Computed values

a 1.38-µm-thick (GeSi)(Si) layer doped at 2 × 10¹⁵ cm⁻³ was studied in PBE bands matched to HSE06, with golden-rule ionisation and PBE phonon scattering in an energy-diffusion equation, where its field at which the hole ionization coefficient β equals 10⁴ cm⁻¹ equals 0.329 MV/cm.
KRhAsF in P4/mmm was studied in r2SCAN+rVV10, where its formation energy equals -1.07 eV per atom.
Within r2SCAN, with faces that PET-OMat relaxed and DFT didn't, LiSbF6 in R-3 is found to have a formation energy of a 5 nm nanoparticle (slabs relaxed with an MLIP only) of -2.729 eV per atom.
Within the study of a defect (r2SCAN+rVV10, against HSE06's band edges), interstitial H in CdBr2 in R-3m is found to have a defect formation energy at mid-gap under the most favorable growth conditions of 1.56 eV.
⅔ CH3 + ⅓ I on Si(111) at −3% strain was studied in PBEsol (remark: counted from the hydrogen-terminated face), where its induced surface stress equals -0.811 N/m.
Within r2SCAN, K2CdSiO4 in Pc is found to have a magnetization M of 0.00 Bohr magnetons per atom.
ThIr in Cmcm was studied in PBEsol, where its magnetization M equals 0.00 Bohr magnetons per atom.
Within RPBE, a (100) slab of Mn₃GaC (manganese gallium carbide) in Pm-3m is found to have a RPBE ΔE_ads(*H) of -0.25 eV, a RPBE adsorption energy of CH₃ of 0.82 eV and a difference in adsorption energy (H minus CH₃) calculated with the RPBE functional of -1.06 eV.
Pt₂Ga intermetallic in Fm-3m was studied in PBE, where its formation energy equals -0.48 eV per atom.
Within band alignment in G0W0 (on r2SCAN's bands), the KAs₄O₆Cl(0001) surface in P6/mmm is found to have an IP (G0W0) of 7.82 eV and an E_vac − E_CBM (G0W0, most stable face) of 2.15 eV.
åkermanite (Ca₂MgSi₂O₇) was studied in a hybrid's calculation of manganese's light (HSE06 ΔSCF on r2SCAN+U's structure, scaled to measurement), where its photon energy of Mn(II) emission equals 2.37 eV.
The (100) surface of IrBe in Pm-3m was studied in r2SCAN, where its surface formation energy equals 2.63 J/m^2.
Within r2SCAN+rVV10, YbPtGe (ytterbium platinum germanide) in Pnma is found to have a mass per unit volume of 12.96 g/cm3, a decomposition energy (negative if stable) of 6 meV/atom, a crystal binding energy relative to isolated atoms of 5.26 eV per atom and a D(E_F) of 0.96 per eV per atom.
Within PBE, the (0001) surface of CsPt2Cd in P63/mmc is found to have a surface formation energy of 0.27 J/m^2.
Within r2SCAN+rVV10, K₂SnBr₆ (potassium tin bromide) in P4/mnc is found to have a mass per unit volume of 3.93 g/cm3, a decomposition energy (negative if stable) of -64 meV/atom and a crystal binding energy relative to isolated atoms of 2.94 eV per atom. In the lab, K2SnBr6 (phase not stated) shows a density of 3.783 g/cm³.
Within PBEsol, Li2Er8H8S9 in R-3m is found to have a formation energy of -1.61 eV per atom.
Within r2SCAN+rVV10, the NaB₂O₂N(100) surface in Fmm2 is found to have a surface formation energy of 0.14 J/m^2.
Ta₂Se₂S in R3m was studied in r2SCAN+rVV10, where its energy barrier for interlayer sliding equals 1.64 meV Å⁻².
Tb₂Rh₃Sn₅ intermetallic in Ibam was studied in PBEsol, where its formation energy equals -0.67 eV per atom.
NdMgSnSb (neodymium magnesium tin antimonide) in P4/nmm was studied in r2SCAN (remark: 4f moments left out), where its magnetization M equals 0.00 Bohr magnetons per atom.
the Sr–O center in Al₄Ga₃₂N₃₆ was studied in VASP (PBE+U), where its defect level position above E_v equals 0.6358 eV, its log10 of the hole-capture rate coefficient equals -6.72 cm³/s, its peak temperature in deep level transient spectroscopy equals 297 K and its emitted photon energy hν equals 2.38 eV.
La₂Pt₈B₈H in P-1 (no spin) was studied in r2SCAN, where its formation energy equals -0.48 eV per atom.
Y₂Os₂I (yttrium osmium iodide) in P-6m2 was studied in r2SCAN, where its magnetization M equals 0.00 Bohr magnetons per atom.
K2SiH3Br in R3m was studied in r2SCAN+U ΔSCF estimate, where its Eu²⁺ 5d level depth below the CBM (est.) equals 0.95 eV.